Within r2SCAN meta-GGA, the (001) surface of Sr4Ru2TeO12 [C2/m] is found to have an ionization energy of 4.01 eV.
Within DFT (PBEsol), the (001) surface of NiBaSi₂O₆ [No. 139] (no spin) is found to have an ionization energy of 2.43 eV.
Within r2SCAN+rVV10, the (010) surface of arsenopyrite-type RuSbS is found to have an ionization energy of 4.89 eV.
Within r2SCAN+rVV10, the (010) surface of InCdMgCuSe₄ [No. 7] is found to have an ionization energy of 5.29 eV.
Within r2SCAN meta-GGA, the (101) surface of germanium dioxide (GeO₂) [No. 14] is found to have an ionization energy of 8.63 eV.
The (101) surface of TiTl₂O₅ [No. 62] was studied in r2SCAN meta-GGA, where its ionization energy equals 6.72 eV.
Within r2SCAN meta-GGA, the (0001) surface of Cs3Sb2I9 [P-3m1] is found to have an ionization energy of 5.75 eV. In experiments on Cs3Sb2I9 (P-3m1), the ionisation energy is 5.6 eV (film, photoelectron spectroscopy).
The (001) surface of Ni₄NaO₈ [No. 63] was studied in r2SCAN meta-GGA, where its ionization energy equals 3.96 eV.
Within DFT (PBEsol), the (010) surface of Be₂As₂O₇ [No. 2] is found to have an ionization energy of 8.33 eV.
The (110) surface of chalcopyrite CuBS₂ was studied in r2SCAN meta-GGA, where its ionization energy equals 5.54 eV.
The (130) surface of ScCuBaS₃ [No. 63] was studied in r2SCAN meta-GGA, where its ionization energy equals 4.03 eV.
Within r2SCAN meta-GGA, the (001) surface of alumina (Al₂O₃) [No. 12] is found to have an ionization energy of 7.83 eV.
Within r2SCAN meta-GGA, the (20-1) surface of AlBO3 [C2/m] is found to have an ionization energy of 6.95 eV.
Within r2SCAN meta-GGA, the (102) surface of KFeO2 [Pbca] is found to have an ionization energy of 2.84 eV.
The (011) surface of magnesium cyanamide (MgCN₂) [No. 62] was studied in r2SCAN+rVV10, where its ionization energy equals 6.05 eV.
The (210) surface of Ba2LaPaO6 [Fm-3m] was studied in r2SCAN meta-GGA, where its ionization energy equals 3.81 eV.
The (100) surface of Mn3O2Se [C2/c] was studied in r2SCAN meta-GGA, where its ionization energy equals 4.57 eV.
The (110) surface of rubidium metaphosphate (RbPO₃) [No. 63] was studied in r2SCAN meta-GGA, where its ionization energy equals 6.57 eV.
The (10-11) surface of Y2O2(CN2) [P-3m1] was studied in r2SCAN meta-GGA, where its ionization energy equals 5.65 eV.
The (001) surface of BaBF₅ [No. 4] was studied in r2SCAN meta-GGA, where its ionization energy equals 10.39 eV.
The (0001) surface of Ca3Si4 [P63/m] was studied in r2SCAN meta-GGA, where its ionization energy equals 3.32 eV.
The (010) surface of Cd₄Hg₃Te₆I₂ [No. 8] was studied in r2SCAN+rVV10, where its ionization energy equals 5.31 eV.
The (100) surface of Mn₂Li₂GeO₅ [No. 4] was studied in r2SCAN meta-GGA, where its ionization energy equals 3.61 eV.
The (301̄) surface of Mg₈Bi₂Te₅ [No. 5] was studied in r2SCAN+rVV10, where its ionization energy equals 5.08 eV.
Within r2SCAN+rVV10, the (001) surface of Na₂Mg(SO₃)₂·2H₂O [No. 2] is found to have an ionization energy of 5.87 eV.
Within r2SCAN meta-GGA, the (001) surface of Ir₃TaCu₂S₈ [No. 121] is found to have an ionization energy of 4.67 eV.
The (010) surface of MoB₂O₆ [No. 31] was studied in r2SCAN meta-GGA, where its ionization energy equals 8.08 eV.
The (101̄0) surface of lithium oxide (Li₂O) [No. 147] was studied in r2SCAN meta-GGA, where its ionization energy equals 3.32 eV.
Within r2SCAN+U, the (11-2) surface of CaMn(PO4)2 [C2/m] is found to have an ionization energy of 7.61 eV.
The (0001) surface of Th2HfO6 [P-3m1] was studied in r2SCAN meta-GGA, where its ionization energy equals 5.82 eV.
The (001) surface of CaHg3As6O18Br2 [P-1] was studied in r2SCAN+rVV10, where its ionization energy equals 7.81 eV.
The (010) surface of Ti₃AlTbCa₃O₁₂ [No. 7] was studied in r2SCAN meta-GGA (remark: 4f levels left out), where its ionization energy equals 6.57 eV.